{"formula": "monoclinic Th2SeS5", "sg": "Pm, No. 6", "xc": "rVV10", "remark": "doubtful", "mean electron effective mass [m_e]": 0.51}
{"formula": "trigonal HfWVC3", "sg": "P3m1, No. 156", "case": "(11-20)-oriented surface, 6.3 Å slab", "xc": "PBE", "mean distance to the nearest neighbour [Å]": 2.031, "distance between the film's outermost nuclei [Å]": 4.785, "shortest distance between two atoms [Å]": 1.932}
{"formula": "cubic ZrCo2", "sg": "Fd-3m, No. 227", "case": "Ir at the Co position, substituted fraction x = 1/16", "xc": "PBEsol", "substitution energy [eV]": -0.79}
{"formula": "L12 TaCo3", "sg": "Pm-3m, No. 221", "case": "(1 1 1)-oriented surface, 4.1 Å slab", "xc": "PBE", "work function [eV]": 4.53}
{"formula": "hexagonal La2O3", "sg": "P6/mmm, No. 191", "case": "neutral O vacancy defect, supercell of 30 atoms, under oxygen-rich conditions", "xc": "MACE-MPA-0 (machine-learned potential)", "formation energy [eV]": 4.27}
{"formula": "rhombohedral C", "sg": "R-3m, No. 166", "case": "neutral monovacancy (site 2 of 2), 36-site supercell", "xc": "r²SCAN", "largest spin moment on one atom [μB]": 0.239}
{"formula": "Janus SnSSe", "sg": "P3m1", "case": "sheet, 3 layers", "xc": "PBE+D3(BJ)", "cleavage energy [J/m2]": 0.37}
{"formula": "trigonal Ga2AlAsSb2", "sg": "P3m1, No. 156", "case": "(11-20)-oriented surface, 6.4 Å slab", "xc": "SCAN", "ionization energy [eV]": 5.04}
{"formula": "hexagonal NbSi2", "case": "(0001)-oriented surface, 8.8 Å slab", "xc": "MACE-MPA-0 (machine-learned potential)", "surface energy [J/m2]": 1.95}
{"formula": "elpasolite Rb2KCrF6", "case": "(1 1 0)-oriented surface, 6.3 Å slab", "xc": "PW91", "largest spin moment on one atom [μB]": 2.767}
{"formula": "orthorhombic CuSn3O4", "sg": "Pmm2, No. 25", "case": "2D form, 1-layer", "xc": "PBE+D3(BJ)", "remark": "doubtful", "work function [eV]": 4.70}
{"formula": "MoWSi2O8", "sg": "Immm", "xc": "PBE", "net magnetic moment [μB/atom]": 0.02}
{"formula": "3C-SiC", "sg": "F-43m", "case": "(110) surface, 4.6 Å film, hydrogen-capped", "xc": "PBE+D3(BJ)", "electron affinity [eV]": 2.56}
{"formula": "CoAl6", "sg": "Immm", "xc": "MEAM (force field)", "volume [Å³/atom]": 15.1}
{"formula": "orthorhombic GeSi2C2Sn", "sg": "Imm2, No. 44", "xc": "r²SCAN", "density of states within about 0.2 eV of the Fermi level [states/eV per atom]": 0.221}
{"formula": "monoclinic MgZn5O6", "sg": "Cm, No. 8", "case": "Ag at the Zn position (site 5 of 5), substituted fraction x = 1/15", "xc": "r²SCAN", "lattice constant a [Å]": 11.88, "lattice constant b [Å]": 3.258, "lattice constant c [Å]": 7.693, "mean distance from the doped site to its 4 nearest neighbours [Å]": 2.215, "change in volume per atom [%]": 1.611}
{"formula": "hexagonal HfReS2Se2", "sg": "P-6m2, No. 187", "case": "neutral Se vacancy defect, 24-site supercell", "xc": "LDA", "density of states within about 0.4 eV of the Fermi level [states/eV per atom]": 0.541}
{"formula": "monoclinic Ge9Si", "sg": "Cm, No. 8", "case": "neutral Si interstitial, supercell of 30 atoms, under silicon-rich conditions", "xc": "r²SCAN", "remark": "doubtful: it includes the strain energy of another functional's geometry", "formation energy [eV]": 4.18}
{"formula": "orthorhombic YSc2N3", "sg": "Immm, No. 71", "case": "(0 1 0)-oriented surface, 4.7 Å slab", "xc": "HSE06", "calculated band gap [eV]": 1.60}
{"formula": "FeNiB2", "sg": "Amm2", "case": "(010) surface, 8.4 Å film", "xc": "LDA", "calculated band gap [eV]": 0.00}
{"formula": "cubic Mg2Si", "sg": "Fm-3m, No. 225", "xc": "LDA", "shear modulus (Hill average) [GPa]": 49.28, "Young's modulus (Hill average) [GPa]": 114.7, "elastic constant C11 [GPa]": 127.9, "elastic constant C12 [GPa]": 21.38, "elastic constant C44 [GPa]": 46.79, "Poisson's ratio (Hill average)": 0.164, "expt.": "shear modulus = 47.6 GPa (single crystal, isotropic average of measured single-crystal elastic constants), Young's modulus = 120 GPa (antifluorite), C11 = 121 GPa (single crystal, 298 K, adiabatic), C12 = 22 GPa, C44 = 46.4 GPa, Poisson's ratio = 0.18"}
{"formula": "monoclinic CoGe", "sg": "C2/m, No. 12", "xc": "PBEsol", "volume [Å³/atom]": 12.9}
{"formula": "Sc2O3", "sg": "C2/m", "case": "(100) surface, 11.3 Å film", "xc": "r²SCAN", "mean distance to the nearest neighbour [Å]": 2.043, "distance between the film's outermost nuclei [Å]": 9.896, "shortest distance between two atoms [Å]": 1.997}
{"formula": "Hf2ZrTi2N5", "sg": "Imm2", "xc": "SevenNet-l3i5 (machine-learned potential)", "shear modulus (Hill average) [GPa]": 126.7, "Young's modulus (Hill average) [GPa]": 326.8, "Poisson's ratio (Hill average)": 0.290}
{"formula": "monoclinic MgZn3O4", "sg": "Cm, No. 8", "case": "(0 1 0)-oriented surface, 6.5 Å slab", "xc": "HSE06@PBE", "electron affinity [eV]": 3.83}
{"formula": "orthorhombic TiO2", "sg": "Pnma, No. 62", "case": "(0 1 0)-oriented surface, 5.7 Å slab", "xc": "RPBE", "electron affinity [eV]": 4.24, "expt.": "TiO2 (rutile, P42/mnm): electron affinity = 4 eV (single crystal, derived from Au barrier height, assuming effective mass 9 m0, Au Schottky barrier)"}
{"formula": "Sr3As4", "sg": "Fdd2", "case": "(010) surface, 8.9 Å film", "xc": "HSE06@PBE", "calculated smallest direct gap [eV]": 1.365}
{"formula": "orthorhombic Ni4GeSi", "sg": "Pmn21, No. 31", "case": "(1 0 0)-oriented surface, 3.7 Å slab", "xc": "r²SCAN+SOC", "density of states within about 0.2 eV of the Fermi level [states/eV per atom]": 0.961}
{"formula": "ε-InSe", "xc": "HSE06@PBE", "calculated band gap [eV]": 0.89, "expt.": "band gap = 1.31 eV (4 K, near-band-edge photoluminescence peak)"}
{"formula": "sphalerite ZnSe", "case": "(1 1 0)-oriented surface, 12.0 Å slab", "xc": "PBEsol+D3(BJ)", "ionization energy [eV]": 5.85, "expt.": "ionisation energy = 6.82 eV ((110) face, photothreshold)"}
{"formula": "hexagonal CuS", "case": "(0001)-oriented surface, 21.6 Å slab", "xc": "PBE+D4", "remark": "doubtful: it includes the strain energy of another functional's geometry", "surface energy [J/m2]": 0.93}
{"formula": "hexagonal BN", "sg": "P-6m2, No. 187", "case": "2D form, 4-layer stack", "xc": "r²SCAN+rVV10", "cleavage energy [J/m2]": 0.41}